Computed values

At the PBE0@PBE level, Cs2O (space group R-3m) shows a computed direct gap Eg,dir of 3.039 eV. When it is measured, the smallest direct gap is 2.2 eV (powder, 4.2 K, optical absorption).
At the HSE06@PBE level, β-AlF3 shows a computed direct gap Eg,dir of 9.815 eV. Measurements on AlF3 (R-3c) find a band gap of 11.0 eV (approximate value).
According to GW (G0W0@PBE), B1 PbS has a computed direct gap Eg,dir of 0.603 eV. In the lab, PbS (Fm-3m) shows a smallest direct gap of 0.41 eV (rocksalt, 300 K).
According to GFN1-xTB (tight binding), B4N3P (space group Pmm2) (+3.6% [010] uniaxial strain) has a computed direct gap Eg,dir of 2.483 eV.
According to HSE06, ScGe2SbTe5 (space group P3m1) (+2% biaxial strain in the (0001) plane) (remark: doubtful: the step to a band edge, which was taken from another method's bands, may not hold here) has a computed direct gap Eg,dir of 0.611 eV.
At the PBEsol0 level, TiSnS3Se (space group P3m1) (-1.5% isotropic strain within the (0001) plane) (remark: doubtful: the step to a band edge, which was taken from another method's bands, may not hold here) shows a computed direct gap Eg,dir of 1.368 eV.
At the PBE0@PBE level, Ge4S3Se5 (space group C2) (+2% isotropic strain within the (001) plane) shows a computed direct gap Eg,dir of 3.450 eV.
At the PBE level, Zn6TeS2Se3 (space group C2) shows a computed direct gap Eg,dir of 1.393 eV.
At the HSE06@PBE level, RuO4 (space group C2/c) (-0.8% [001] uniaxial strain) shows a computed direct gap Eg,dir of 3.759 eV.
According to HSE06@PBE, Sr2ZrSnO6 (space group Pmm2) has a computed direct gap Eg,dir of 4.762 eV.
According to HSE06@PBE, AlAs has a computed direct gap Eg,dir of 2.795 eV. In experiments on it, the smallest direct gap is 3.02 eV (300 K).
According to HSEsol, Ge3Si (space group R3m) (+2.4% biaxial strain in the (11-20) plane) (remark: doubtful: the step to a band edge, which was taken from another method's bands, may not hold here) has a computed direct gap Eg,dir of 0.653 eV.